Calculated properties

According to PW91, a (10-10) film of MnZnTe2 (about 11 Å thick, with S for the outermost Te) has a calculated energy gap of 0.00 eV.
According to HSE, cubic BaS4Sr3 (space group Pm-3m) has a calculated energy gap of 3.31 eV.
At the HSE06@PBE level, the (110) facet of tetragonal tin disulfide (space group I-42d) (8.7 Å film) shows a calculated energy gap of 2.62 eV. Measurements on SnS2 (P-3m1) find a band gap of 2.2 eV (n-type).
At the HSEsol level, Zn6Se3Te2S (space group P1) shows a calculated energy gap of 1.40 eV.
According to GGA-PBE, a film with its surfaces parallel to the (110) planes of indium antimonide (about 9 Å thick) has a calculated energy gap of 0.73 eV.
At the LDA (VWN) level, B1 lanthanum monosulfide shows a calculated energy gap of 0.00 eV. Measurements on it find a band gap of 0 eV (a metal, no gap).
According to PBE+rVV10L, the (010) surface of PtNiSi2 (space group Pmc21) (17.4 Å film) has a calculated energy gap of 0.00 eV.
According to SCAN, Al4SbAs2P (space group P-42m) has a calculated energy gap of 0.92 eV.
According to HSE06@PBE, the (100) facet of tetragonal magnesium tantalate (space group P4_2/mnm) (7.1 Å film) has a calculated energy gap of 5.17 eV. As measured, bulk MgTa2O6 (P42/mnm) has a band gap of 4.28 eV (absorption edge in optical transmission).
According to PBEsol+SOC, t-tellurium has a calculated energy gap of 0.00 eV. Measurements on it find a band gap of 0.35 eV (300 K).
At the HSE level, a sheet of Hf2PS2Cl shows a calculated energy gap of 0.83 eV.
According to HSE06@PBE, a two-dimensional structure of rhombohedral B4N3P (space group R-3m) (5 layers) has a calculated energy gap of 3.74 eV.
At the GGA-PBEsol level, the (11-20) surface of AuNiPdSn (space group P3m1) (4.0 Å film) shows a calculated energy gap of 0.00 eV.
According to r²SCAN, the (11-20) facet of A-type lanthanum oxide (7.8 Å film) has a calculated energy gap of 3.17 eV. Experiment gives bulk La2O3 (P-3m1) a band gap of 6.0 eV (indirect, approximate).
At the PBE0@PBE level, a sheet of LiSbO2 (space group P4mm) (1 layer) shows a calculated energy gap of 3.91 eV.
At the PBE0@PBE level, a film with its surfaces parallel to the (100) planes of AlGa4P5 (about 9 Å thick ({310} on the underlying cubic axes)) shows a calculated energy gap of 2.54 eV.